Calculated properties

KBOC [R3m]; HSE06+D3; a-axis length 10.017 Å; c-axis length 8.783 Å [expt.: a = 10.062, c = 8.836 Å (293 K, diffraction)]
C15 ZrV2; MS2 (remark: in its own antiferromagnetic order); net spin moment 0.00 μ_B/atom